- rhombohedral SrTi2B2O7 [R32, no. 155]: r2SCAN0 net spin moment 0.2 μB per atom
- tetragonal Al2PbSnO6 [P4/mmm, no. 123]: GGA-PBEsol density 5.796 g/cm3, average nearest-neighbour interatomic distance 2.170 angstrom, lattice parameter a 4.079 angstrom, lattice parameter c 8.195 angstrom, average Al-site bond length (12 nearest neighbors) 2.890 angstrom
- hexagonal ZnSnN2 [P-6m2, no. 187]: DFT-LDA Fermi-surface average of vF 2.884 10⁵ m/s
- YAgGe [P-62m], -2% uniaxial strain along [11-20]: GGA-PBE strain-induced change in total energy 3.126 meV atom⁻¹, uniaxial stress (+ tensile, − compressive) -2.417 GPa
- PbCdSe2 [P-6m2]: PBE+D3(BJ) formation enthalpy -0.3 eV per atom
- tetragonal Bi2O2Se [I4/mmm, no. 139], uniaxial [001] strain of +1.5%: GGA-PBE lattice parameter a 3.914 angstrom, lattice parameter c 12.58 angstrom, density 9.116 g/cm3, average nearest-neighbour interatomic distance 2.541 angstrom, shortest Bi nearest-neighbour distance 2.343 angstrom, longest center-to-vertex distance in the Bi coordination polyhedron 2.343 angstrom [measured: unstrained Bi2O2Se (I4/mmm): a = 3.886, c = 12.207 Å (high-resolution X-ray diffraction)]
- monoclinic InLiSe [C2/m, no. 12]: PBE+D3 theoretical band gap Eg 0.0 eV
- orthorhombic KCoAlF6 [Imma, no. 74]: r²SCAN maximum local spin moment 2.770 Bohr magnetons
- cubic NbMo3 [Pm-3m, no. 221]: MACE-MPA-0 (machine-learned potential) frequency of the lowest Γ-point optical mode (negative values denote imaginary frequencies) 70.13 cm⁻¹
- trigonal Cd2PI [P3m1, no. 156]: PET-OMAD-S (machine-learned potential) formation enthalpy -0.2 eV per atom
- Mg4Zn3O7 [R3m]: GGA-PBEsol me* 0.32 m₀
- hexagonal Al3PAs2 [P6_3mc, no. 186]: PET-OMat-S+D3(BJ) (machine-learned potential) G_VRH 41.39 GPa, Young's modulus (Voigt–Reuss–Hill average) 105.5 GPa, stiffness matrix element C11 138.2 GPa, stiffness matrix element C12 55.49 GPa, stiffness matrix element C13 38.59 GPa, stiffness matrix element C33 158.5 GPa